First-principles data

## Pb2BiNbO6 in P4/mmm
GGA-PBEsol results
heat of formation: -1.5 eV per atom

## CuSi3 in P-6m2
GGA-PBE results
calculated energy gap: 0.0 eV

## InGa<sub>2</sub>Sb<sub>3</sub> in I-4m2, no. 119
GGA-PBEsol results
volume per atom: 31 Å³ per atom

## A15 Ta3Au in Pm-3n, -3% biaxial strain in the (110) plane
GGA-PBEsol results
theoretical density: 18.21 g/cc
average nearest-neighbor distance ⟨d<sub>NN</sub>⟩: 2.625 Å
shortest Au–neighbor distance in the first coordination shell: 2.830 Å
longest Au bond length in the first coordination shell: 2.929 Å
out-of-plane strain ε<sub>⊥</sub> for the (110) orientation: 3.405 %

## MnFe<sub>3</sub>PdNi<sub>3</sub> in P4mm, no. 99, -1% strain applied along the [110] axis
GGA-PBE results
volume per atom: 12 Å³ per atom

## tetragonal BaTiO<sub>3</sub>, -1.2% strain applied along the [001] axis
GGA-PBE results
lowest Γ-point phonon frequency excluding acoustic modes (imaginary reported as negative): -154.0 cm-1

## Sr<sub>3</sub>CdF<sub>8</sub> in Pm-3m, no. 221
PET-MAD-S 1.6 (machine-learned potential) results
bulk modulus K: 81 GPa

## HfSnO4 in Cmmm
GGA-PBE results
volume per atom: 13 Å³ per atom

## LaTaO<sub>4</sub> in Cmc2<sub>1</sub>, no. 36, strained +1.5% in shear between [100] and [010]
r²SCAN results
strain-induced change in total energy: 0.520 meV atom⁻¹
shear stress τ: 0.871 GPa

## zinc-blende GaSb
GGA-PBEsol results
remark: without LO-TO splitting
highest-frequency Γ mode without LO–TO splitting: 225 cm-1
measured: highest zone-centre phonon = 225.6 cm⁻¹ (zinc blende, Raman scattering)

## LiBa<sub>2</sub>LaTi<sub>4</sub>O<sub>12</sub> in I4/mmm, no. 139
GGA-PBEsol results
remark: doubtful: it includes the strain energy of another functional's geometry
heat of formation: -3.1 eV per atom

## hcp Zn in P63/mmc, at 4 GPa
vdW-DF-cx results
density of states within about 0.2 eV of the Fermi energy: 0.166 states/eV per atom
average electron speed at the Fermi level: 14.87 10⁵ m/s